Calculated properties

LiGa2Al2 in Cmmm, orthorhombic
functional: r2SCAN meta-GGA
volume: 16.0 Å³/atom

molybdenum trioxide (MoO3) in P31c, trigonal
functional: r²SCAN+rVV10
volume: 16.0 Å³/atom
measured: MoO3 (Pnma): volume 12.69 Å³/atom (diffraction)

La3Bi2SbTe2 in I4/mmm, tetragonal
functional: r2SCAN meta-GGA
volume: 34.1 Å³/atom

LuRh2B2 in I4/mmm, tetragonal
functional: DFT (PBEsol)
volume: 12.3 Å³/atom

Li2SrGeS4 in I-42m, tetragonal
functional: r²SCAN+rVV10
volume: 20.7 Å³/atom
measured: volume 20.73 Å³/atom (293 K, diffraction)

Ba2Cu2Hg in R-3m, rhombohedral
functional: r2SCAN meta-GGA
volume: 31.2 Å³/atom

MoAsTe in R-3m, rhombohedral
functional: r²SCAN+D4
volume: 22.3 Å³/atom

Nb6Ni16Ge7 in Fm-3m, cubic
functional: r2SCAN meta-GGA
volume: 12.6 Å³/atom

CuGaBr4 in P-42c, tetragonal
functional: r²SCAN+rVV10
volume: 27.9 Å³/atom

ScO(HCO2) in Pmm2, orthorhombic
functional: r2SCAN meta-GGA
volume: 11.6 Å³/atom

Be3ZnPo4 in R3m, rhombohedral
functional: r2SCAN meta-GGA
volume: 26.9 Å³/atom

HgCd3P2I2 in P21
functional: r2SCAN meta-GGA
volume: 33.0 Å³/atom

lithium metaarsenite (LiAsO2) in Iba2, orthorhombic
functional: r2SCAN meta-GGA
volume: 14.4 Å³/atom

ScNi4B in P6/mmm
functional: r2SCAN meta-GGA
volume: 11.4 Å³/atom

RuRhAs2 in P21/m
functional: r2SCAN meta-GGA
volume: 15.4 Å³/atom

Na3In(PO4)2 in P21/c, monoclinic
functional: r2SCAN meta-GGA
volume: 11.8 Å³/atom
measured: volume 11.91 Å³/atom (293 K, diffraction)

Ca3Zr2TiO9 in Pnma, orthorhombic
functional: r2SCAN meta-GGA
volume: 12.3 Å³/atom

Ba2Bi3 in Immm, orthorhombic
functional: r²SCAN+rVV10
volume: 38.5 Å³/atom
measured: volume 38.43 Å³/atom (293 K, diffraction)

SrCrTe2 in Cmcm, orthorhombic
functional: r²SCAN+rVV10
volume: 31.8 Å³/atom

Sc2GaO3(BO3) in P21/m, monoclinic
functional: DFT (PBEsol)
volume: 11.4 Å³/atom

Pb2BiI in R-3m
functional: r²SCAN+rVV10
volume: 36.8 Å³/atom

K4AgPbBi2 in Pma2, orthorhombic
functional: r²SCAN+rVV10
volume: 37.2 Å³/atom

Nd2TiO2N2 in Cmce, no spin
functional: r2SCAN meta-GGA
volume: 13.6 Å³/atom

ScCu2Ga3 in P6/mmm, hexagonal
functional: r2SCAN meta-GGA
volume: 15.3 Å³/atom

MgPd6SnB in P4/nmm, tetragonal
functional: r2SCAN meta-GGA
volume: 14.9 Å³/atom

Li2InSn in Fm-3m
functional: r2SCAN meta-GGA
volume: 19.6 Å³/atom

Ho2MgNi2 in P4/mbm, tetragonal
functional: r2SCAN meta-GGA
volume: 19.6 Å³/atom

KLi2ThP2 in R-3m, rhombohedral
functional: r2SCAN meta-GGA
volume: 25.1 Å³/atom

Li2MoZn7 in Cmmm, orthorhombic
functional: r2SCAN meta-GGA
volume: 13.9 Å³/atom

CaNb2WSe6 in P-62m, hexagonal
functional: r2SCAN meta-GGA
volume: 23.4 Å³/atom

MgGa2Te4 in I-4, tetragonal
functional: r2SCAN meta-GGA
volume: 32.6 Å³/atom

KInGeTe4 in I222
functional: r²SCAN+rVV10
volume: 36.7 Å³/atom